Calculated properties

crystal  space group  experiment  theory  result
Cd2 Se3 Zn1  P3m1, trigonal  Cd2 Se3 Zn1 (alloy, P63mc): band gap = 1.99 eV (295 K, photoluminescence)  RS-DDH  computed smallest direct gap 1.646 eV
Ag6TeS6  R-3m  -  PBEsol  volume 20 Å³ per atom